Computed values

As measured, MgTi2O5 (Cmcm) has a volume of 11.37 Å³/atom (diffraction). When pseudobrookite MgTi2O5 is calculated with rigid-ion Morse (force field), the volume per atom is 11.7 Å^3/atom.

We ran PBEsol on the rubidium sodium cadmium telluride RbNaCdTe2 (#119) and found that its volume per atom is 33.6 Å^3/atom.